Simulation summary

In experiments on Ta2Hg2O7 (Fd-3m), the band gap is 1.8 eV (n-type electrode).
Q: What does DFT-HSE06 give for Ta₂Hg₂O₇ pyrochlore?
A: The calculated Eg (direct) is 2.68 eV and the calculated band gap with SOC is 1.99 eV.

Task: estimate the DFT-HSE06 result for ordered In₀.₇₅Ga₀.₂₅Te (#121).
Answer: calculated Eg (direct) 0.15 eV

Task: estimate the r2SCANh result for LaBa₃LiSi₂N₆ (#9).
Answer: calculated Eg (direct) 2.45 eV, calculated band gap with SOC 2.45 eV, density 5.09 g/cm^3 and decomposition energy ΔEd (compound minus competing phases) 43 meV/atom

Task: estimate the DFT-HSE06 result for orthorhombic BiSbSe3 (Pnma).
Answer: calculated Eg (direct) 1.45 eV

Task: estimate the DFT-HSE06 result for RaBa3SrO(O2)4 (I4mm).
Answer: calculated Eg (direct) 3.37 eV

Task: estimate the r2SCAN+rVV10 result for GaKTe₂ (#140).
Answer: calculated Eg (direct) 1.17 eV

When Sc2S3 (Fddd) is measured, the band gap is 2.53 eV (powder, diffuse reflection spectroscopy).
Task: estimate the DFT-HSE06 result for scandium(III) sulfide (#2).
Answer: calculated Eg (direct) 2.66 eV

Q: What does DFT-HSE06 give for Ca₈Sr₃Ba₅Si₈ (#6)?
A: The calculated Eg (direct) is 0.68 eV and the calculated band gap with SOC is 0.68 eV.

Experiment gives ZnSiP2 (I-42d) a density of 3.39 g/cm³ (X-ray). Experiment gives ZnSiP2 (chalcopyrite, I-42d) a smallest direct gap of 2.98 eV (A transition, pseudodirect material).
Task: estimate the DFT-HSE06 result for zinc silicon phosphide (#33).
Answer: calculated Eg (direct) 2.26 eV, density 3.38 g/cm^3 and decomposition energy ΔEd (compound minus competing phases) -144 meV/atom

Q: What does DFT-HSE06 give for Al₂ZnMgGeTe₃ (#7)?
A: The calculated Eg (direct) is 1.53 eV, the density is 4.25 g/cm^3 and the decomposition energy ΔEd (compound minus competing phases) is 74 meV/atom.

Q: What does DFT-HSE06 give for ZnInGaP4H4 (I-4)?
A: The calculated Eg (direct) is 2.83 eV and the density is 3.18 g/cm^3.

Task: estimate the DFT-HSE06 result for Al₁₇Gd₁₂Si₃O₄₅N₃ (#1).
Answer: calculated Eg (direct) 4.66 eV and calculated band gap with SOC 4.65 eV

Q: What does r2SCAN+rVV10 give for AgSr₃AsTe₂ (#194)?
A: The calculated Eg (direct) is 0.82 eV.

Q: What does DFT-HSE06 give for MoSc₇Br₁₂ (#148)?
A: The calculated Eg (direct) is 0.42 eV.

Q: What does DFT-HSE06 give for yttrium oxyorthogermanate (#15)?
A: The calculated Eg (direct) is 5.83 eV.

Task: estimate the DFT-HSE06 result for Na₇Y₂P₇O₂₄ (#13).
Answer: calculated Eg (direct) 6.75 eV

Task: estimate the r2SCAN+rVV10 result for ilmenite-type magnesium metastannate (#148).
Answer: calculated Eg (direct) 3.74 eV

Task: estimate the DFT-HSE06 result for BiSr₄LiTe₃ (#129).
Answer: calculated Eg (direct) 0.82 eV and calculated band gap with SOC 0.18 eV

Task: estimate the DFT-HSE06 result for Sc₂AgNaO₄ (#10).
Answer: calculated Eg (direct) 4.57 eV

Task: estimate the DFT-HSE06 result for SnBaTeSe (#129).
Answer: calculated Eg (direct) 1.06 eV and calculated band gap with SOC 0.91 eV

In experiments on In0.5Al0.5N (alloy, wurtzite, P63mc), the optical gap is 2.56 eV (film, sputtered on sapphire, degenerate n-type 10^20-10^21 cm-3, Burstein-Moss shifted).
Q: What does DFT-HSE06 give for ordered In₀.₅Al₀.₅N (#8)?
A: The calculated Eg (direct) is 2.54 eV and the calculated band gap with SOC is 2.54 eV.

Q: What does DFT-HSE06 give for WZrTeO₈ (#3)?
A: The calculated Eg (direct) is 3.81 eV and the calculated band gap with SOC is 3.56 eV.

Task: estimate the r2SCANh result for AlGaAgRbS₄ (#15).
Answer: calculated Eg (direct) 2.95 eV and density 3.60 g/cm^3

Task: estimate the DFT-HSE06 result for Nd₃NS₃ (#62) (remark: 4f levels left out).
Answer: calculated Eg (direct) 2.02 eV